DFT results

DFT-PBE gives ordered In0.2Al0.8P0.6As0.4 (R3m, #160) (+0.8% (0001) biaxial strain) a relative change in the (0001) interplanar spacing of -0.401 %.

DFT (LDA) gives CuAlAsBr (I212121, #24) (+1.6% (001) biaxial strain, out-of-plane dimension fixed) a calculated minimum direct band gap of 1.005 eV.

As measured, unstrained InTe (Fm-3m) has a volume of 29.22 Å³/atom (diffraction). DFT (LDA) predicts that NaCl-type indium(II) telluride (+1% (001) biaxial strain) has an average volume per atom of 28.4 Å3/atom.

DFT-PBE gives ZrMoN2 (P-3m1, #164) an electronic density of states near the Fermi level (within about 0.2 eV) of 0.313 states/eV per atom and a Fermi velocity averaged over the Fermi surface of 3.618 10⁵ m/s.

revPBE gives In2NP (P-4m2) an isotropic shear modulus μ (Hill approximation) of 34.89 GPa, an E_VRH of 90.58 GPa, a c11 of 131.7 GPa, a c12 of 36.64 GPa, a c13 of 58.87 GPa and a c33 of 101.0 GPa.

DFT-PBEsol predicts that ordered Na0.5Li2.5P (P3m1, #156) (+1% (0001) biaxial strain) has a calculated band-gap energy of 0.87 eV.

DFT-r2SCAN predicts that Ag3CuNi2Sn2 (Pm, #6) (uniaxial [001] strain of +2%, laterally clamped) has a mean nearest-neighbour distance of 2.680 Å, a shortest Cu–neighbor distance in the first coordination shell of 2.678 Å and a longest Cu bond length in the first coordination shell of 2.941 Å.

DFT-PBEsol predicts that Ag5CuSn2 (Pmm2, #25) has an electronic density of states near the Fermi level (within about 0.2 eV) of 0.288 states/eV per atom.

DFT-PBE gives a two-dimensional (2D) nanosheet of tungsten(IV) sulfide (remark: without LO-TO splitting) a highest Γ-point phonon frequency of 428 cm⁻¹.

DFT-PBE gives BAl7N8 (P3m1, #156) an average volume per atom of 10.1 Å3/atom.

DFT-PBE gives WRuS4 (P21/c, #14) (at 5 GPa) a unit cell dimension a of 5.765 Å, a lattice constant b of 5.703 Å, a c lattice constant of 5.717 Å, a crystal density of 7.300 g cm⁻³, a mean nearest-neighbour distance of 2.354 Å and a W-site bond length averaged over the 6 nearest neighbours of 2.388 Å.

DFT-PBEsol predicts that Li12Mn4SO11 (Amm2, #38) (remark: not the ground state) has a longest S bond length in the first coordination shell of 2.210 Å.

MACE-MPA-0 (machine-learned potential) predicts that ZrSi2O6 (C2/c, #15) has a bulk modulus B of 89 GPa.

DFT-PBEsol gives HfWN2 (P-3m1) a ΔE_f of -0.99 eV atom⁻¹.

When Cu (Fm-3m) is measured, the volume is 11.50 Å³/atom (diffraction). AM05 gives fcc copper an average volume per atom of 11.3 Å3/atom.

As measured, AlN (P63mc) has a density of 3.3 g/cm³ (wurtzite, 298 K) and a = 3.112 Å (wurtzite, 300 K). rVV10 gives wurtzite AlN (P63mc) a crystal density of 3.172 g cm⁻³, a mean nearest-neighbour distance of 1.907 Å, a unit cell dimension a of 3.136 Å, a c lattice constant of 5.040 Å and a closest interatomic contact involving aluminum of 1.907 Å.

DFT-PBE predicts that Hf3Nb4 (Fmm2, #42) (uniaxial [010] strain of -1.5%, laterally clamped) has an electronic density of states near the Fermi level (within about 0.2 eV) of 1.554 states/eV per atom, a strain-induced change in total energy of 3.315 meV atom⁻¹ and a stress along the uniaxial loading direction (positive for tension) of -2.779 GPa.

MACE-MPA-0 (machine-learned potential) predicts that Ge5Si (P-62m, #189) (remark: without LO-TO splitting) has a highest Γ-point phonon frequency of 392 cm⁻¹.

DFT-PBE predicts that YScSi2O7 (C2, #5) has a unit cell dimension a of 6.750 Å, a lattice constant b of 8.776 Å, a c lattice constant of 4.735 Å, a crystal density of 3.654 g cm⁻³, a mean nearest-neighbour distance of 1.741 Å and a lattice parameter β (conventional cell) of 101.9 degrees.

PET-OMAD-S (machine-learned potential) gives Sr2NbTiO6 (P4/mmm, #123) (ε_[001] = +2%, uniaxial) a strain-induced change in total energy of 4.333 meV atom⁻¹ and a stress along the uniaxial loading direction (positive for tension) of 5.489 GPa.

When unstrained Y3GaO6 (Cmc21) is measured, the band gap is 5.49 eV (powder, UV-visible absorption). PBE0@PBE predicts that Y3GaO6 (Cmc21, #36) (ε_[001] = -0.5%, uniaxial) has a calculated band-gap energy of 6.24 eV.

DFT-r2SCAN gives ordered PtGe0.5Si0.5 (Pmc21, #26) (+1.5% (001) biaxial strain) an average volume per atom of 16.0 Å3/atom.

SCAN predicts that Al13Os4 (C2/m, #12) has an average volume per atom of 15.1 Å3/atom.

DFT-r2SCAN predicts that a sheet of VOBr (on the lattice of TiOBr) has a maximum atom-resolved spin moment of 1.882 μB.

GW (G0W0@PBE) predicts that MgScGaC2 (P-4m2, #115) has a calculated minimum direct band gap of 0.895 eV.

DFT-PBEsol predicts that CdSnZnO3 (Pmm2) has an average volume per atom of 17.0 Å3/atom.

DFT (LDA) predicts that Li7Mg (P-6m2) (+2.4% biaxial strain in the (0001) plane, other dimensions held) has an electronic density of states near the Fermi level (within about 0.2 eV) of 0.494 states/eV per atom.

DFT-HSE06 predicts that MnSe (R-3m) (at 6 GPa) has a net spin moment of 0.00 μ_B/atom.

DFT-PBE predicts that HgSnBi2 (R3m, #160) has a ΔE_f of 0.09 eV atom⁻¹.

PBE+D3(BJ) gives BiSbTe3 (R3m, #160) (ε_[11-20] = -0.75%, uniaxial) a strain-induced change in total energy of 0.280 meV atom⁻¹ and a stress along the uniaxial loading direction (positive for tension) of -0.370 GPa.

DFT-PBE gives TaRu3O8 (Cmmm, #65) an average volume per atom of 11.0 Å3/atom.

DFT-PBE gives Pb5STe4 (I4/mmm) (+2.25% shear strain between [001] and [100]) a reciprocal of the direction-averaged inverse hole effective mass of 0.132 m_0, a strain-induced change in total energy of 0.719 meV atom⁻¹ and a shear stress τ of 0.305 GPa.